Computed values

CoNi2Si (Fm-3m, No. 225) by PBEsol => near-Fermi-level density of states (DOS, window half-width ≈ 0.2 eV) 1.245 states/eV per atom, mean Fermi speed 2.169 10⁵ m/s, degree of spin polarisation around E_F -52.94 %, highest spin magnetic moment among all atomic sites 1.048 μB
AuScZn2 (Fm-3m) by PBE => near-Fermi-level density of states (DOS, window half-width ≈ 0.2 eV) 0.332 states/eV per atom, mean Fermi speed 6.421 10⁵ m/s
TaTi2Al6 (C222, No. 21), at 5 GPa by PBEsol => near-Fermi-level density of states (DOS, window half-width ≈ 0.2 eV) 1.068 states/eV per atom
LuNbSe4, sheet by PBEsol => near-Fermi-level density of states (DOS, window half-width ≈ 0.2 eV) 0.153 states/eV per atom
GdCuInO4 (I4mm), at 4 GPa by PBEsol (remark: doubtful) => near-Fermi-level density of states (DOS, window half-width ≈ 0.2 eV) 0.107 states/eV per atom, degree of spin polarisation around E_F 6.38 %
TiZrN2 (P-6m2, No. 187), with the lattice vectors of HfZrN2 by WC => near-Fermi-level density of states (DOS, window half-width ≈ 0.2 eV) 0.315 states/eV per atom, mean Fermi speed 3.819 10⁵ m/s
IrInBi (F-43m, No. 216) by r2SCAN => near-Fermi-level density of states (DOS, window half-width ≈ 0.2 eV) 0.454 states/eV per atom, mean Fermi speed 7.034 10⁵ m/s
ZrTi3Si2Ge2 (Pm, No. 6), biaxial ε_∥ = -1%, (001) plane by revPBE => near-Fermi-level density of states (DOS, window half-width ≈ 0.2 eV) 0.388 states/eV per atom
Zr4WC5 (R-3m) by rSCAN => near-Fermi-level density of states (DOS, window half-width ≈ 0.2 eV) 0.209 states/eV per atom
W2MoC3Si3 (I4mm, No. 107) by r2SCAN => near-Fermi-level density of states (DOS, window half-width ≈ 0.2 eV) 0.368 states/eV per atom
RuCoNiSi6 (Imm2, No. 44) by LDA => near-Fermi-level density of states (DOS, window half-width ≈ 0.2 eV) 0.361 states/eV per atom
HfPtTe4 (P2/m, No. 10) by LDA+SOC => near-Fermi-level density of states (DOS, window half-width ≈ 0.2 eV) 0.468 states/eV per atom
HfTaS2Te2, sheet, +0.5% biaxial strain in its plane by r2SCAN+rVV10 => near-Fermi-level density of states (DOS, window half-width ≈ 0.2 eV) 0.465 states/eV per atom, strain energy 0.333 meV atom⁻¹, average in-plane stress (tensile positive) 0.419 N/m
B27 iron monoboride by PBEsol => near-Fermi-level density of states (DOS, window half-width ≈ 0.2 eV) 0.800 states/eV per atom, degree of spin polarisation around E_F -72.15 %, highest spin magnetic moment among all atomic sites 1.246 μB; vs expt.: ordered moment = 1.1 μB (for Fe, 4 K, magnetisation)
RbTl2Bi (Fm-3m), on the lattice of KTl2Bi by PW91 => near-Fermi-level density of states (DOS, window half-width ≈ 0.2 eV) 0.203 states/eV per atom, mean Fermi speed 6.167 10⁵ m/s
HfTiV2N4 (P2/m, No. 10) by PBEsol => near-Fermi-level density of states (DOS, window half-width ≈ 0.2 eV) 0.513 states/eV per atom